Calculated properties

Calculations on LaHF$_{2}$ (No. 160) with HSE06+D3 (remark: without LO-TO splitting) yield a highest Γ-point phonon frequency of 1309 1/cm.
Calculations on SiSe2 (I-42d) with PBEsol yield a min. optical phonon freq. at Γ (imag. as negative) of 65.04 1/cm, an average lattice thermal conductivity at 300 K of 4.646 W/m·K, a κ$_{lat}$ ⊥ c at 300 K of 4.338 W/m·K, a lattice thermal conductivity in the c direction at 300 K of 5.262 W/m·K and an isotropic average of the lattice thermal conductivity tensor at 300 K in the absence of isotopic disorder of 4.835 W/m·K.
Calculations on La$_{3}$AsS$_{2}$ (No. 71) with SevenNet-0 (machine-learned potential) yield an average volume per atom of 26.7 Å3/atom.
Calculations on MgHg$_{4}$STe$_{4}$ (No. 119) with r2SCAN yield a ΔE$_{f}$ of -0.35 eV atom⁻¹.
With PET-MAD-S 1.6 (machine-learned potential), we obtain for Rb$_{2}$ThSnS$_{4}$ (No. 10) an isotropic shear modulus μ (Hill approximation) of 24.10 GPa, a Young's modulus (Voigt–Reuss–Hill average) of 59.48 GPa, a Poisson's ratio ν$_{H}$ in the Hill approximation of 0.234, a longitudinal sound velocity v$_{l}$ (polycrystalline) of 3.907 km s⁻¹, a transverse acoustic velocity v$_{T}$ in polycrystalline form of 2.302 km s⁻¹ and a Θ$_{D}$ (elastic) of 245.4 K.
With PET-OMAD-S (machine-learned potential), we obtain for Mg6CdO7 (Immm) an isotropic shear modulus μ (Hill approximation) of 102.3 GPa, a Young's modulus (Voigt–Reuss–Hill average) of 249.3 GPa, a Poisson's ratio ν$_{H}$ in the Hill approximation of 0.219, a longitudinal sound velocity v$_{l}$ (polycrystalline) of 8.037 km s⁻¹, a transverse acoustic velocity v$_{T}$ in polycrystalline form of 4.821 km s⁻¹ and a Θ$_{D}$ (elastic) of 737.5 K.
Calculations on Cu$_{4}$SiGeS$_{4}$Te$_{2}$ (No. 8) with r2SCAN yield a harmonic mean of the directional hole effective masses of 0.302 m0, a largest normal-mode wavenumber at the simulation cell's Brillouin-zone center of 509.6 1/cm and an energy relative to the composition-weighted average of Cu$_{2}$GeS$_{2}$Te and Cu$_{2}$SiS$_{2}$Te in their Imm2 forms of 0.795 meV atom⁻¹.
Calculations on Ga$_{3}$AlO$_{6}$ (No. 148) with PBE0 yield a calculated electronic band gap of 5.58 eV. In the lab, Al0.5Ga1.5O3 (alloy, monoclinic beta, C2/m) shows a band gap of 5.15 eV (film, XPS energy loss onset).
Calculations on Sn$_{4}$SeS$_{5}$ (No. 6) with r²SCAN+rVV10 yield a mean bond length at the Se site for 3-fold coordination of 2.712 Å and a mean bond length at the S site for 3-fold coordination of 2.683 Å.
Calculations on Hg2Te2Se3S (Cm) with HSE06+D3 yield an average volume per atom of 27.3 Å3/atom.
Calculations on Ta2Nb2AsN3 (Pmm2) with HSE06 yield a ΔE$_{f}$ of -0.88 eV atom⁻¹.
Calculations on Mg$_{2}$Zn$_{2}$SnGeO$_{8}$ (No. 12) with r²SCAN+D3(BJ) (remark: doubtful: it includes the strain energy of another functional's geometry) yield a ΔE$_{f}$ of -2.17 eV atom⁻¹.